Calculated properties

According to DFT (r2SCAN), ZnAgLi6 (R-3m, rhombohedral) (remark: doubtful: it includes the strain energy of another functional's geometry) has a formation energy per atom of -0.09 eV/atom.
At the DFT (r2SCAN) level, gamma-molybdenum monocarbide (remark: doubtful: it includes the strain energy of another functional's geometry) shows a formation energy per atom of -0.21 eV/atom. Experiment gives it a formation enthalpy of -8.4 kJ/mol (simple hexagonal, 298 K).
According to DFT (LDA), ordered Ga0.5Al0.5P (Pmn2_1, orthorhombic) has a formation energy per atom of -0.49 eV/atom.
According to DFT (r2SCAN), high quartz (silicon(IV) oxide) (remark: doubtful: it includes the strain energy of another functional's geometry) has a formation energy per atom of -3.05 eV/atom. Experiment gives SiO2 (alpha quartz, P3121) a formation enthalpy of -910.94 kJ/mol.
At the SevenNet-l3i5 (machine-learned potential) level, BaZrO3 (barium zirconium oxide) (Imma, orthorhombic) shows a formation energy per atom of -3.23 eV/atom. In the lab, BaZrO3 (cubic perovskite, Pm-3m) shows a formation enthalpy of -1779 kJ/mol (powder, 298.15 K, bomb calorimetry).
At the DFT (r2SCAN) level, In4GaSb4As (Imm2) shows a formation energy per atom of -0.24 eV/atom.
According to DFT-PBE, ordered Cd0.2Zn0.8Se (I-4m2, tetragonal) (remark: doubtful: it includes the strain energy of another functional's geometry) has a formation energy per atom of -0.60 eV/atom.
At the PET-MAD-S 1.6 (machine-learned potential) level, TaSe4 (P4/mcc, tetragonal) shows a formation energy per atom of -0.57 eV/atom.
According to DFT-PBEsol, ordered In0.4Al0.6Sb (R3m, rhombohedral) has a formation energy per atom of -0.09 eV/atom.
At the DFT-PBE level, ordered Ba0.5Sr0.5Si6 (Amm2, orthorhombic) (remark: doubtful: it includes the strain energy of another functional's geometry) shows a formation energy per atom of -0.09 eV/atom.
According to PET-OMat-S (machine-learned potential), SnCdAsP (Cc, monoclinic) has a formation energy per atom of -0.11 eV/atom.
At the SevenNet-0 (machine-learned potential) level, PdCo2Ti3Ge3 (Amm2, orthorhombic) shows a formation energy per atom of -0.68 eV/atom.
At the WC level, Al4GaInN6 (Cm, monoclinic) (remark: doubtful: it includes the strain energy of another functional's geometry) shows a formation energy per atom of -1.06 eV/atom.
According to SevenNet-l3i5 (machine-learned potential), Ni2PtPdIr4Si8 (Cm, monoclinic) has a formation energy per atom of -0.63 eV/atom.
According to PET-OMAD-S (machine-learned potential), Sn3Pt2 (P6_3/mmc, hexagonal) has a formation energy per atom of -0.53 eV/atom.
According to r2SCAN+rVV10, MgBaNa2P2O8 (P-3, trigonal) (remark: doubtful: it includes the strain energy of another functional's geometry) has a formation energy per atom of -2.90 eV/atom.